Compound & Space group & System & experiment & Theory & Remark & Result \\
\hline
Sn2SiSe4 & Cm, #8 & - & - & HSE06 & - & lattice parameter along the a axis 10.12 Å; b 7.795 Å; c-axis length 6.441 Å; ρ_calc 4.378 g/cm^3; avg. NN distance rNN 2.414 Å; interaxial angle β in the conventional cell 119.8 degrees \\
MgCd2Zn2O5 & Cm & - & - & r²SCAN & - & lattice parameter along the a axis 11.11 Å; b 3.337 Å; c-axis length 8.291 Å \\
beta-GaS & P63/mmc & Pb substituting for Ga, 6.25% Pb & - & r²SCAN+D3(BJ) & - & lattice parameter along the a axis 3.614 Å; c-axis length 15.63 Å; doped-site bond distance d_avg, averaged over the 4 nearest neighbours 2.652 Å; relative variation of the volume per atom 2.728 % \\
LaAu2ZnAl & I-4m2, #119 & - & - & r²SCAN & - & lattice parameter along the a axis 4.324 Å; c-axis length 11.23 Å; ρ_calc 9.894 g/cm^3; avg. NN distance rNN 2.741 Å; shortest nearest-neighbor distance 2.587 Å \\
D022 TaAl3 & I4/mmm & - & a = 3.841, c = 8.54 Å, density 6.889 g/cm³ (X-ray) & r²SCAN & - & lattice parameter along the a axis 3.834 Å; c-axis length 8.500 Å; ρ_calc 6.960 g/cm^3; avg. NN distance rNN 2.711 Å; mean bond length at the Ta site for 12-fold coordination 2.812 Å \\
LaCoAs2 & I4/mmm, #139 & - & - & r²SCAN & - & lattice parameter along the a axis 4.053 Å; c-axis length 19.84 Å \\
SrAg2S2 & I41/amd & - & - & r²SCAN & - & lattice parameter along the a axis 6.100 Å; c-axis length 12.84 Å \\
SrScSb & P4/nmm, #129 & - & - & GGA-PBEsol & - & lattice parameter along the a axis 4.522 Å; c-axis length 8.544 Å \\
AlPS3Se & P1, #1 & S-site Br (site 2 of 3), 1/18 substitution & - & HSE06 & - & lattice parameter along the a axis 5.664 Å; b 5.916 Å; c-axis length 6.079 Å; doped-site bond distance d_avg, averaged over the 2 nearest neighbours 2.619 Å; relative variation of the volume per atom 2.877 % \\
Ba5In4S7Te4 & Imm2, #44 & - & a = 4.376, b = 39.11, c = 7.345 Å (293 K, diffraction, on the paper's own axes) & HSE06 & - & lattice parameter along the a axis 4.397 Å; b 39.48 Å; c-axis length 7.428 Å \\
zinc-blende InAs & F-43m & P substituting for As, 1 in 16 & - & r²SCAN & - & lattice parameter along the a axis 6.094 Å; doped-site bond distance d_avg, averaged over the 4 nearest neighbours 2.576 Å; relative variation of the volume per atom -0.639 % \\
TaMoN & P4/nmm, #129 & Mo-site Sb, Sb doping level: 25% & - & r²SCAN & - & lattice parameter along the a axis 3.010 Å; c-axis length 8.650 Å; average distance from the dopant site to its nearest neighbor 2.773 Å; relative variation of the volume per atom 5.930 % \\
K7NbAs4 & Pmn2_1, #31 & K-site Ca (3-fold site), 1/14 substitution & - & HSE06 & - & lattice parameter along the a axis 10.55 Å; b 9.343 Å; c-axis length 8.140 Å; doped-site bond distance d_avg, averaged over the 3 nearest neighbours 2.940 Å; relative variation of the volume per atom 1.229 % \\
SnGeSi2O8 & Pm & - & - & r²SCAN & - & lattice parameter along the a axis 4.354 Å; b 2.863 Å; c-axis length 8.863 Å; ρ_calc 5.644 g/cm^3; avg. NN distance rNN 1.829 Å; mean bond length at the Sn site for 6-fold coordination 2.020 Å \\
BaPd2PSb & Fmmm, #69 & P-site Se, 1/6 substitution & - & r²SCAN & - & lattice parameter along the a axis 6.530 Å; b 6.526 Å; c-axis length 21.08 Å; doped-site bond distance d_avg, averaged over the 4 nearest neighbours 2.626 Å; relative variation of the volume per atom 1.016 % \\
tetragonal SrMoO4 & - & - & a = 5.38, c = 11.98 Å (H0_4 type) & r²SCAN & - & lattice parameter along the a axis 5.411 Å; c-axis length 11.98 Å \\
LiCuAl2Se4 & I-4, #82 & Li-site Zn, 1/8 substitution & - & r²SCAN & - & lattice parameter along the a axis 5.684 Å; c-axis length 11.02 Å; doped-site bond distance d_avg, averaged over the 4 nearest neighbours 2.474 Å; relative variation of the volume per atom -0.022 % \\
A15 Nb3Te & - & Nb-site Ga, 1/24 substitution & - & r²SCAN & - & lattice parameter along the a axis 5.275 Å; doped-site bond distance d_avg, averaged over the 14 nearest neighbours 3.081 Å; relative variation of the volume per atom 0.297 % \\
Hf2CSn & R-3m & Y substituting for Hf, 1 in 14 & - & r²SCAN & - & lattice parameter along the a axis 3.372 Å; c-axis length 21.70 Å; doped-site bond distance d_avg, averaged over the 3 nearest neighbours 2.477 Å; relative variation of the volume per atom 1.552 % \\
Sc3Co8Cu & Cm, #8 & - & - & r²SCAN & - & lattice parameter along the a axis 8.363 Å; b 4.835 Å; c-axis length 8.323 Å \\
BaCa2Au2 & Cmc2_1, #36 & - & - & r²SCAN & - & lattice parameter along the a axis 4.392 Å; b 14.82 Å; c-axis length 9.749 Å; ρ_calc 6.401 g/cm^3; avg. NN distance rNN 3.078 Å; shortest nearest-neighbor distance 2.981 Å \\
Zr4NiGe & I422, #97 & - & - & r²SCAN & - & lattice parameter along the a axis 6.526 Å; c-axis length 5.427 Å \\
Ca5MnP4 & Cm, #8 & - & - & r²SCAN & not the ground state & lattice parameter along the a axis 16.54 Å; b 4.092 Å; c-axis length 7.186 Å; ρ_calc 2.592 g/cm^3; avg. NN distance rNN 2.742 Å; interaxial angle β in the conventional cell 91.94 degrees \\
SrMg2F6 & P-31m & - & - & GGA-PBEsol & - & lattice parameter along the a axis 5.236 Å; c-axis length 5.156 Å; ρ_calc 3.394 g/cm^3; avg. NN distance rNN 2.037 Å; shortest nearest-neighbor distance 1.987 Å \\
Mg4PdAu2 & R-3m, #166 & - & - & r²SCAN & - & lattice parameter along the a axis 4.526 Å; c-axis length 22.00 Å; ρ_calc 7.627 g/cm^3; avg. NN distance rNN 2.750 Å; shortest nearest-neighbor distance 2.741 Å \\
La2AgCu & Pmn2_1, #31 & - & - & r²SCAN & - & lattice parameter along the a axis 4.797 Å; b 7.711 Å; c-axis length 5.802 Å \\
zinc-blende CdTe & F-43m & Si substituting for Te, 1 in 16 & - & r²SCAN & - & lattice parameter along the a axis 6.519 Å; doped-site bond distance d_avg, averaged over the 4 nearest neighbours 2.561 Å; relative variation of the volume per atom -1.725 % \\
CaZnSi & P63/mmc & Sn substituting for Si, 12.5% Sn & - & r²SCAN & - & lattice parameter along the a axis 4.237 Å; c-axis length 8.322 Å; doped-site bond distance d_avg, averaged over the 3 nearest neighbours 2.568 Å; relative variation of the volume per atom 2.459 % \\
Sc8As3Se4 & C2/m & - & - & r²SCAN & - & lattice parameter along the a axis 10.82 Å; b 10.83 Å; c-axis length 7.644 Å; interaxial angle β in the conventional cell 134.8 degrees \\
K2AuMnBr6 & P-1, #2 & - & - & GGA-PBEsol & - & lattice parameter along the a axis 7.001 Å; b 7.007 Å; c-axis length 7.957 Å \\
BaWN3 & P1 & C substituting for N (site 6 of 6), 8.33% C & - & r²SCAN & - & lattice parameter along the a axis 3.753 Å; b 6.577 Å; c-axis length 6.892 Å; average distance from the dopant site to its nearest neighbor 1.354 Å; relative variation of the volume per atom 0.905 % \\
La2Pt4CuSi3 & C222, #21 & Pt-site Zn (site 1 of 3), 1/12 substitution & - & r²SCAN & - & lattice parameter along the a axis 6.065 Å; b 6.028 Å; c-axis length 9.992 Å; doped-site bond distance d_avg, averaged over the 4 nearest neighbours 2.528 Å; relative variation of the volume per atom -0.021 % \\